Simulation summary

| compound | symmetry | system | functional | result | experiment |
|---|---|---|---|---|---|
| hexagonal NbB2 | - | - | PBE | density ρ 6.83 g/cm3; crystal binding energy relative to isolated atoms 7.23 eV per atom; density of states at the Fermi level 0.35 per eV per atom | density = 6.8 g/cm³ (hexagonal, 298 K), cohesive energy = 480.3 kcal/mol (derived from the formation enthalpy) |
| La6Sn3I2Cl4 | P-3m1 | - | r2SCAN+rVV10 | density ρ 5.19 g/cm3; formation energy ΔE_cp relative to the most competing phases 17 meV per atom; crystal binding energy relative to isolated atoms 4.71 eV per atom | - |
| Ca2MnCoH8 | Amm2 | - | PBEsol | density ρ 3.39 g/cm3; density of states at the Fermi level 0.22 per eV per atom | - |
| Sr2Lu2S5 | Amm2 | start: r²SCAN | G₀W₀@r2SCAN | minimum direct G0W0 band gap (r2SCAN starting point) 2.17 eV; difference between the direct and fundamental band gaps (G0W0 from r2SCAN) 0.00 eV | - |
| NaMn2Pd4O12 | P2/m | - | r2SCAN+U | volume 13.9 A^3/atom | - |
| Ti2TaOs3Si3 | Ima2 | - | PBE | volume 14.6 A^3/atom | - |
| FeVMoO7 | Cc | - | PBE | volume 29.0 A^3/atom | FeVMoO7 (P-1): volume = 14.30 Å³/atom (153 K, diffraction) |
| BaHfF6 | R-3 | - | HSE06 | theoretical bandgap energy 9.76 eV | - |
| Mn2RuRh | Fm-3m | - | r²SCAN | enthalpy of formation -0.25 eV per atom | - |
| NpCoB4 | Pbam | temperature: 1600 | PET-OMat, by classical dynamics | mean α_L (300–1600 K) from uMLIP molecular dynamics 10.9 ×10⁻⁶ K⁻¹ | - |
| K2LuTe2Cl | P63/mmc | - | r2SCAN with spin-orbit coupling | bandgap computed using r2SCAN with SOC 1.49 eV | - |
| CuVN2 | I-42d | - | r2SCAN+rVV10 | density ρ 5.49 g/cm3; formation energy ΔE_cp relative to the most competing phases 140 meV per atom; crystal binding energy relative to isolated atoms 5.25 eV per atom | - |
| AuTeBr7 | P-1 | - | HSE06 | theoretical smallest valence-to-conduction band separation at the same k-point 2.23 eV | - |
| Gd3Au3Bi4 | I-43d | - | r²SCAN | density ρ 12.02 g/cm3; formation energy ΔE_cp relative to the most competing phases -31 meV per atom; crystal binding energy relative to isolated atoms 3.90 eV per atom | - |
| CaAl2S4 | Pc | - | HSE06 | theoretical bandgap energy 4.65 eV | CaAl2S4 (Fddd): band gap = 4.63 eV (single crystal, 300 K, optical energy gap) |
| Sr2Th3Pa2O13 | R3m | - | r²SCAN | enthalpy of formation -3.87 eV per atom | - |
| K3Mn4F13 | I4/mmm | - | r²SCAN | net magnetic moment μ 0.00 μB per atom | - |
| LiNiFe2O4 | P1 | - | r2SCAN+U | net magnetic moment μ 0.88 μB per atom | - |
| GdScAl6 | Fm-3m | - | r²SCAN | shear modulus 70.8 GPa; elastic modulus (E) 166 GPa | - |
| TiNiPd2 | P4/mmm | - | r²SCAN | volume 13.7 A^3/atom | - |
| Ba2BiNbO6 | R3 | - | PBE | volume 16.2 A^3/atom | - |
| Be3O2F2 | Cmc21 | - | r²SCAN | high-frequency dielectric constant ε_∞ 2.36 | - |
| BeF2 | I4132 | - | PBE | volume 24.1 A^3/atom | BeF2 (P6222): volume = 12.43 Å³/atom (diffraction) |
| ZnFeO2 | Fdd2 | start: HSE06 | spin-polarised G₀W₀@HSE06 (with PBE+U's spin-orbit coupling added) | HSE06+G0W0 band gap with spin-orbit coupling 1.27 eV; energy separation between spin-up and spin-down conduction band minima from one-shot GW on HSE06 with spin-orbit interaction 0.00 eV; onset of unoccupied d states measured from E_C (G0W0+SOC, HSE06 starting point) 2.99 eV | - |
| Li2MnO2 | Immm | - | r2SCAN+rVV10 | net magnetic moment μ 1.00 μB per atom | - |
| Bi2MgTe4 | R-3m | - | HSE06 with spin-orbit coupling | ΔE_g (smallest vertical gap minus band gap, HSE06 with SOC) 0.00 eV; decrease in the HSE06 bandgap on including SOC 0.94 eV | - |
| ScRu2Si2 | I4/mmm | - | r²SCAN | density ρ 6.43 g/cm3; formation energy ΔE_cp relative to the most competing phases 26 meV per atom; crystal binding energy relative to isolated atoms 6.04 eV per atom; density of states at the Fermi level 0.48 per eV per atom | - |
| YOs2B2 | Fddd | - | r²SCAN | density ρ 11.20 g/cm3; crystal binding energy relative to isolated atoms 7.09 eV per atom; density of states at the Fermi level 0.30 per eV per atom | - |
| Cu3Nb2O8 | P-1 | - | r²SCAN | density ρ 5.59 g/cm3; formation energy ΔE_cp relative to the most competing phases 23 meV per atom; crystal binding energy relative to isolated atoms 5.52 eV per atom | - |
| ScNi2Al | Fm-3m | - | r²SCAN | density ρ 5.80 g/cm3; formation energy ΔE_cp relative to the most competing phases -5 meV per atom; crystal binding energy relative to isolated atoms 4.85 eV per atom; density of states at the Fermi level 0.54 per eV per atom | - |
| CaMnTeO6 | P312 | - | r²SCAN | volume 12.4 A^3/atom | - |
| Sr2TaMoO6 | P21/m | - | r²SCAN | volume 13.0 A^3/atom | - |